First-principles data

SevenNet-0 (machine-learned potential) predicts that MgZrPbO5 in P-1, No. 2 has an E_f of -2.21 eV atom⁻¹.
PBEsol predicts that CGeSi8 in R3m, No. 160 has a bulk modulus K of 96 GPa.
B3PW91 predicts that ordered Sn0.125Si0.875 in Amm2, No. 38 (+1.5% uniaxial strain along [001]) has a calculated band gap Eg of 1.20 eV.
LDA gives CaZrIr2 in P4/mmm, No. 123 (-4.5% biaxial strain in the (001) plane) (remark: doubtful) a mean density of states in a window of roughly ±0.2 eV centred on EF of 0.370 states/eV per atom and an average Fermi velocity of 7.072 10⁵ m/s.
HSE06 gives Be3CdSe2Te2 in R3m an E_f of -0.62 eV atom⁻¹.
PBEsol predicts that Tl2Sn2S3 in C2/m, No. 12 has an elastic-constant Debye temperature TD of 175.6 K.
HSE06 predicts that FrLiZnPo2 in I-4m2, No. 119 has an atomic volume of 34.9 Å^3/atom.
optB88-vdW gives W3ZnCd2Al6 in Fmmm, No. 69 a calculated band gap Eg of 0.00 eV.
LDA gives Zr2CoIr3In2 in C222, No. 21 (+3% biaxial strain in the (010) plane) a magnetization M of 0.06 μ_B/atom.
HSE06 predicts that BaIn2PbCl6 in R3, No. 146 (on the lattice of SrIn2PbCl6) has a softest optical mode frequency at q = 0 (negative if unstable) of 39.84 cm^-1.
r2SCAN predicts that Al3N2As in I-4m2, No. 119 (on the lattice of Ga3N2As) has a calculated band gap Eg of 0.00 eV.
PET-OMat-S (machine-learned potential) gives Rh2Cu3 in I4/mmm (at 8 GPa) a softest optical mode frequency at q = 0 (negative if unstable) of 102.6 cm^-1.
r2SCAN gives wurtzite InAs in P63mc (-3% biaxial strain in the (0001) plane) an atomic volume of 27.3 Å^3/atom. Experimentally, unstrained InAs (F-43m) has a volume of 27.79 Å³/atom (diffraction).
HSE06 gives rhombohedral BN (+1% biaxial strain in the (0001) plane) a calculated lowest direct band-gap energy E_dir of 6.023 eV. In experiments on BN (hexagonal (layered), P63/mmc), the smallest direct gap is 6.42 eV (film, 300 K, photocurrent excitation spectroscopy).
r2SCAN gives BSiPN4 in R3, No. 146 (+3% biaxial strain in the (10-10) plane) a calculated band gap Eg of 4.51 eV.
PET-OMat-S (machine-learned potential) predicts that SrHfV2O8 in C2/m, No. 12 (+1.5% uniaxial strain along [001], other dimensions held) has an energy relative to the unstrained structure of 0.964 meV atom⁻¹ and a uniaxial tensile stress (negative in compression) of 1.273 GPa.
mBEEF gives PtPdNi4 in F-43m, No. 216 (remark: doubtful: the cell isn't fully relaxed) a magnetization M of 0.54 μ_B/atom.
PBEsol predicts that Rb2PoCl6 in Fm-3m, No. 225 has a directional harmonic mean hole mass ⟨1/mh*⟩⁻¹ of 2.030 m0, a G_Hill of 6.47 GPa, a VRH Young's modulus of 16.55 GPa, a second-order elastic constant C11 of 19.48 GPa and a second-order elastic constant C12 of 9.03 GPa.
r2SCAN gives LaYMn2Os2P4 in C222, No. 21 a softest optical mode frequency at q = 0 (negative if unstable) of 78.65 cm^-1.
HSE06 predicts that CdIn2Te4 in I4/m has a softest optical mode frequency at q = 0 (negative if unstable) of 45.76 cm^-1.
AM05 predicts that CaHfN2 in I-42d has an effective mass of electrons of 0.49 m0.
PBEsol predicts that Ba2SrW2O9 in R-3m, No. 166 (+2.25% shear strain between [1-100] and [0001]) (remark: without LO-TO splitting) has a top zone-centre optical mode of 872 cm^-1.
HSE06 gives Ag2YGaSe4 in I-4 a density ρ of 5.137 g/cm3, a mean nearest-neighbour (NN) spacing of 2.526 Å, a cell length a of 6.069 Å, a c lattice constant of 12.12 Å and a mean bond length between the Y site and its 4 nearest neighbours of 2.735 Å.
r2SCAN predicts that K2Ag2SeTe in P-6m2 (remark: without LO-TO splitting) has a top zone-centre optical mode of 160 cm^-1.